First-principles data

With hybrid DFT (HSE06), we obtain for monoclinic AgO a computed min. direct gap of 1.35 eV, a bandgap calculated with spin–orbit coupling (SOC) of 1.07 eV, a crystallographic density D_x of 7.35 g/cc and a signed distance to the hull of all other phases (positive above) of 150 meV atom⁻¹. Experiment gives AgO (P21/c) a band gap of 0.7 eV (monoclinic) and a density of 7.5 g/cm³ (298 K).

With hybrid DFT (HSE06), we obtain for Rb2Tl2V2O7 in P-3m1 a computed min. direct gap of 3.29 eV.

With hybrid DFT (HSE06), we obtain for CaAs2O6 in P-31m a computed min. direct gap of 6.01 eV.

Calculations on Bi4Te3S3 in R3m with HSE06+D3 yield a computed min. direct gap of 0.56 eV, a bandgap calculated with spin–orbit coupling (SOC) of 0.10 eV, a crystallographic density D_x of 7.72 g/cc and a signed distance to the hull of all other phases (positive above) of 15 meV atom⁻¹. Experimentally, Bi2Te1.5S1.5 (alloy, R-3m) has a band gap of 0.2 eV (ARPES at 10-80 K).